Computed values

formula & symmetry & theory & cell volume per atom [Å3/atom] & measured \\
\hline
PtGe & I$\bar{4}$m2, No. 119 & PET-OMAD-S (machine-learned potential) & 16.7 & PtGe (Pnma): volume = 16.14 Å³/atom (diffraction) \\